Computed values

With Hartree-Fock, we obtain for the Sn_B defect in CuBS2 (space group I-42d) (site fraction 1/8) a calculated largest gap near E_F of 2.961 eV and a calculated HOMO-LUMO energy gap ΔE_HL of 0.000 eV. When undoped CuBS2 (I-42d) is measured, the band gap is 3.61 eV (powder, UV-Vis diffuse reflectance). Calculations on Al substituting for Zn in Mg3Pt3Zn2 (space group P63/mcm) (1 in 8) with PET-OMAD-S (machine-learned potential) yield a ΔE_sub of -0.9 eV. Calculations on a neutral Hg-on-Ca antisite in CaHg2 (space group P6/mmm) (36-atom cell, Hg-rich) with DFT-PBEsol yield an E_f of 0.1 eV. Calculations on Na2AgBi3ZrS8 (space group C2/m) with DFT-PBEsol yield a reciprocal of the direction-averaged inverse hole effective mass of 0.307 m0 and an alloy formation enthalpy from the R-3m parent compounds Ag3Bi3ZrS8 and Na3Bi3ZrS8 of 7.728 meV per atom. With DFT-PBEsol, we obtain for the Sc2NbZn (110) surface (space group P4/mmm) (8.7 Å thick) a calculated band gap of 0.0 eV. With MACE-MPA-0 (machine-learned potential), we obtain for the V_Si⁰ defect in V-phase Sc2AlSi2 (relative to the pure elements, supercell of 30 atoms) an E_f of 1.6 eV. Calculations on BaSrNiMoO6 (space group F-43m) with hybrid DFT (HSE06) (remark: doubtful: it includes the strain energy of another functional's geometry) yield an alloy formation enthalpy from the Fm-3m parent compounds Ba2NiMoO6 and Sr2NiMoO6 of 6.124 meV per atom. Calculations on the Cu_Te defect in β-gallium telluride (site fraction 1/16) with r2SCAN+rVV10 yield a calculated HOMO-LUMO energy gap ΔE_HL of 0.000 eV. Calculations on a (100) thin film of CaBi2F8 (thickness ≈ 8 Å, indices referred to the ordered cell, Br substituted for the outermost F) with DFT-PBEsol yield a N(E) within ~0.2 eV of E_F of 0.281 states/eV per atom. With r2SCAN+SOC, we obtain for Sn substituting for Ga in Sr2RhGa (space group R3m) (1 in 7) a N(E) within ~0.4 eV of E_F of 0.743 states/eV per atom. With SOGGA11-X, we obtain for Mn substituting for Zn (site 3 of 4) in MgZn2O3 (space group Amm2) (1 in 8) a calculated HOMO-LUMO energy gap ΔE_HL of 3.939 eV, a M_tot per cell of 5 μB and a maximum atom-resolved spin moment of 4.548 μB. With evGW@r2SCAN, we obtain for double perovskite Sr2AlTaO6 (space group Fm-3m) a calculated largest gap near E_F of 6.134 eV and a calculated HOMO-LUMO energy gap ΔE_HL of 6.134 eV. Calculations on TaB2 (space group I41/amd) with AM05 (remark: doubtful: it includes the strain energy of another functional's geometry) yield an E_f of -0.8 eV atom⁻¹. Experimentally, TaB2 (P6/mmm) has a formation enthalpy of -209.3 kJ/mol (298 K). With r2SCAN+D4, we obtain for the MgCd2Hg2Te5 (11-20) surface (space group R3m) (9.2 Å thick) a CBM depth below vacuum of 4.0 eV. Calculations on the Ti_Nb defect (site 2 of 2) in niobium diselenide (space group P6_3/mmc) (8.33% Ti-doped) with rVV10 yield a N(E) within ~0.4 eV of E_F of 0.601 states/eV per atom, a spin polarization near the Fermi level of 2.21 %, a M_tot per cell of 2.256 μB and a maximum atom-resolved spin moment of 0.512 μB. Calculations on Au substituting for Cu in stannite Cu2CdSnSe4 (space group I-42m) (1 in 10) with DFT (r2SCAN) yield a cell length a of 5.876 Å, a length of lattice vector c of 11.51 Å, an average distance from the impurity site to the 4 nearest atoms of 2.602 Å and a relative change in volume per atom of 1.142 %. With rVV10, we obtain for UHg2 (space group P6/mmm) a N(E) within ~0.2 eV of E_F of 1.233 states/eV per atom, a mean magnitude of the group velocity on the Fermi surface of 2.109 10⁵ m/s, a spin polarization near the Fermi level of 60.77 % and a maximum atom-resolved spin moment of 2.955 μB. With PET-OMat-S (machine-learned potential), we obtain for the CaYRh4Sn2 (11-20) surface (space group P-6m2) (11.1 Å thick) a γ_surf of 1.1 J m-2. Calculations on ScFe4P2 (space group P42/mnm) with DFT-PBEsol yield a N(E) within ~0.4 eV of E_F of 0.973 states/eV per atom, a spin polarization near the Fermi level of -6.45 % and a maximum atom-resolved spin moment of 0.650 μB. Calculations on Bi substituting for Ge (next to 6 Hf and 3 Pd) in HfPdGe (space group P31m) (1 in 9) with DFT-PBEsol yield a ΔE_sub of 2.1 eV. With HSE03, we obtain for the (010) surface of PtGeTe (space group Pca21) (12.6 Å film) a valence band maximum below the vacuum level of 5.2 eV. Calculations on an ultrathin sheet of HfSn2PtSe8 (space group Cm) (2-layer) with r2SCAN+D3(BJ) yield a calculated band gap of 0.9 eV. With DFT (r2SCAN), we obtain for the Hf_Y defect in Y2Pd6P3 (space group P31m) (site fraction 1/6) a cell length a of 7.216 Å, a length of lattice vector c of 4.115 Å, an average distance from the impurity site to the 15 nearest atoms of 3.078 Å and a relative change in volume per atom of -1.003 %. With DFT (r2SCAN), we obtain for CrMoPt6 (space group P-6m2) a Debye temperature from elastic constants of 294.7 K.